GAM gives W (P6/mmm) a volume of 16 Å³/atom. As measured, W (Im-3m) has a volume of 15.85 Å³/atom (298 K, diffraction).
DFT (r2SCAN) predicts that hexagonal-diamond germanium (+2% uniaxial strain along [1-100]) has an energy relative to the unstrained cell of 3.814 meV/atom and a uniaxial stress, positive in tension of 2.682 GPa.
optB86b-vdW predicts that TiAl5 (C2/m, No. 12) has a density of states within about 0.2 eV of the Fermi level of 0.685 states/eV per atom.
hybrid DFT (HSE06) gives HfNb2TiC4 (P2/m, No. 10) a volume of 11 Å³/atom.
r2SCAN+D4+SOC gives AgZn2InO4 (I-42m, No. 121) (-1% uniaxial strain along [110]) a volume of 14 Å³/atom.
DFT (PBEsol) predicts that Rb2TeF4Br2 (I4/mmm, No. 139) has a hole mass (harmonic mean over directions) of 0.627 m_e, a shear modulus (Hill average) of 4.11 GPa, a Young's modulus (Hill average) of 11.26 GPa, an elastic constant C11 of 22.33 GPa and an elastic constant C12 of 7.66 GPa.
DFT-LDA gives KGaGeBrCl5 (P1, No. 1) (remark: doubtful: it relaxed to a cell whose proportions differ from the given one's by over 8%) a volume of 25 Å³/atom.
MS1 gives AuAl (Pm-3m) a formation energy of -0.4 eV/atom. In experiments on AuAl (phase not stated), the formation enthalpy is -77.4 kJ/mol, or -0.401 eV/atom (assumed ordered).
hybrid DFT (HSE06) predicts that scheelite-type yttrium vanadate (+1% uniaxial strain along [001]) has a theoretical band gap of 4.4 eV. When unstrained YVO4 (I41/amd) is measured, the optical gap is 4.0 eV (approximate absorption edge).
DFT (r2SCAN) predicts that scandium monoselenide (ScSe) (P6_3/mmc, No. 194) has an elastic constant C13 of 71.48 GPa, an elastic constant C33 of 158.7 GPa, an elastic constant C44 of 75.11 GPa, a Poisson's ratio (Hill average) of 0.248, a longitudinal speed of sound in a polycrystal of 5.629 km/s and a transverse speed of sound in a polycrystal of 3.260 km/s.
DFT-LDA predicts that Zr3Ti3Mn2CoPd3 (Cmm2, No. 35) (remark: doubtful: it includes the strain energy of another functional's geometry) has an energy of mixing from ZrTiCoPd and ZrTiMnPd in the P4mm structure of 8.27 meV/atom.
MACE-MPA-0 (machine-learned potential) predicts that Mg3HfZr2N6 (C2/m, No. 12) has a volume of 12 Å³/atom.